GGA-PBE gives a (010)-oriented Mg2 O3 Zn1 surface (Immm) (8.6 Å thin film) an ionization potential (IP) of 5.03 eV.
GGA-PBE predicts that a two-dimensional crystal of Bi2 S1 Te2 has an ionization potential (IP) of 5.49 eV.
DFT-LDA predicts that the (010) surface of GaAl2P2As (Imm2) (9.8 Å film) has an ionization potential (IP) of 5.57 eV.
PBEsol+SOC predicts that a (100)-oriented cubic germanium(II) telluride surface (Fm-3m) (17.9 Å thin film) has an ionization potential (IP) of 4.31 eV.
PW91 gives a (11-20)-oriented ordered Mg0.5Zn0.5O surface (P3m1) (9.9 Å thin film) an ionization potential (IP) of 5.75 eV.
GGA-PBE gives the (010) surface of SnGeSiN4 (P21/m) (6.3 Å film) an ionization potential (IP) of 5.91 eV.
GGA-PBE predicts that a (11-20)-oriented ordered ZnSe0.5Te0.5 surface (R3m) (6.3 Å thin film) has an ionization potential (IP) of 5.45 eV.
Experimentally, SiO2 (amorphous) has an ionisation energy of 9.4 eV. GGA-PBE predicts that the (001) surface plane of low cristobalite (silicon(IV) oxide) (7.0 Å thin film) has an ionization potential (IP) of 8.07 eV.
GGA-PBE predicts that a (11-20)-oriented bismuth antimonide surface (R3m) (6.7 Å thin film) has an ionization potential (IP) of 4.41 eV.
Measurements on Cu2SnS3 (Cc) find an ionisation energy of 5.18 eV (powder, photoemission yield spectroscopy). GGA-PBE predicts that the (010) surface of Cu2SnS3 (Cc) (5.8 Å film) has an ionization potential (IP) of 4.94 eV.
DFT-LDA gives a two-dimensional crystal of Ga2 In2 S1 Se1 Te2 (remark: doubtful) an ionization potential (IP) of 5.58 eV.
When SnS2 (P-3m1) is measured, the ionisation energy is 6.54 eV. HSE06@PBE gives a (110)-oriented stannic sulfide surface (I-42d) (9.7 Å thin film) an ionization potential (IP) of 7.27 eV.
HSE06@PBE gives a (100)-oriented ordered Sn0.5Si0.5O2 surface (I-4) (10.5 Å thin film) an ionization potential (IP) of 9.35 eV.
In the lab, AlN (P63mc) shows an ionisation energy of 9.5 eV (air-exposed epitaxial film, unchanged after sputter and anneal, synchrotron ARUPS). PBE0@PBE predicts that a (10-10)-oriented layered hexagonal aluminium nitride surface (14.3 Å thin film) has an ionization potential (IP) of 5.78 eV.
GGA-PBE predicts that the (0001) surface of α-Al2O3 (R-3c) (6.5 Å film) has an ionization potential (IP) of 7.07 eV.
GGA-PBEsol gives the (110) surface of WSnS2Te2 (Imm2) (10.7 Å film) an ionization potential (IP) of 4.91 eV.
HSE predicts that antimony at the sulfur position in a sheet of S1 Se1 W1 (1/12 substitution) (remark: doubtful) has an ionization potential (IP) of 5.32 eV.
r2SCAN+rVV10 gives a two-dimensional crystal of plumbous oxide (P4/nmm) (2-layer-thick film) an ionization potential (IP) of 4.54 eV.
PBE+D3 gives a (110)-oriented ordered Sn0.5Ge0.5O2 surface (I4_1md) (9.4 Å thin film) an ionization potential (IP) of 8.05 eV.
PBE+D3(BJ) gives the (11-20) surface of Zn2SSe (P3m1) (7.9 Å film) an ionization potential (IP) of 6.03 eV.
DFT-LDA gives a two-dimensional crystal of 1T-stannic selenide (P-3m1) (2-layer-thick film) an ionization potential (IP) of 6.08 eV.
DFT-LDA predicts that the (111) surface of Cs2SeBr6 (Fm-3m) (18.5 Å film) has an ionization potential (IP) of 6.32 eV.
HSE gives a neutral vacancy on the molybdenum sublattice in a sheet of Mo1 S6 W2 (36-site supercell) an ionization potential (IP) of 6.14 eV.
r²SCAN gives a (11-20)-oriented Al2 As1 In1 Sb2 surface (P3m1) (4.4 Å thin film) an ionization potential (IP) of 5.41 eV.
DFT-LDA gives a sheet of PbBrI (R3m) (1 layer) (remark: doubtful) an ionization potential (IP) of 6.75 eV.
GGA-PBE predicts that a (010)-oriented ordered LiCl0.75Br0.25 surface (C2/m) (5.5 Å thin film) has an ionization potential (IP) of 6.22 eV.
r2SCAN+rVV10 gives a (10-10)-oriented Al1 Cu2 In1 O4 surface (P-3m1) (10.6 Å thin film) an ionization potential (IP) of 4.92 eV.
GGA-PBE gives the (11-20) surface of CuAlNCl (P3m1) (6.5 Å film) an ionization potential (IP) of 5.23 eV.
GGA-PBEsol predicts that the (100) surface of YSc2InN4 (I4/mmm) (9.3 Å film) has an ionization potential (IP) of 3.74 eV.
GGA-PBEsol predicts that a (11-20)-oriented Cd2 Hg2 Se1 Te3 surface (P3m1) (11.3 Å thin film) has an ionization potential (IP) of 5.22 eV.
SCAN gives a two-dimensional crystal of Ge2 S5 Se3 Sn2 (remark: doubtful) an ionization potential (IP) of 6.46 eV.
GGA-PBEsol gives a neutral selenium-on-tellurium antisite (site 2 of 8) in a sheet of Bi5 Sb1 Se1 Te8 (30-site supercell) (remark: doubtful: the reference from which the result counts may be unsound) an ionization potential (IP) of 5.37 eV.